{"formula": "Cu2Al3", "sg": "P-3m1, #164", "xc": "RPBE//rev-vdW-DF2", "enthalpy of formation [eV per atom]": -0.2}
{"formula": "D022 Al3Ti", "sg": "I4/mmm, #139", "experiment": "formation enthalpy = -34 kcal/mol", "xc": "RPBE//rev-vdW-DF2", "enthalpy of formation [eV per atom]": -0.4}
{"formula": "CdCl2-type NiI2", "xc": "RPBE//rev-vdW-DF2", "remark": "not checked against measurements; open d shells are described poorly without a U", "enthalpy of formation (from solid Ni and I₂ gas) [eV per atom]": -0.1}
{"formula": "OsAl", "sg": "Pm-3m, #221", "experiment": "formation enthalpy = -77 kJ/mol (powder, direct synthesis calorimetry)", "xc": "r2SCAN", "enthalpy of formation [eV per atom]": -0.5}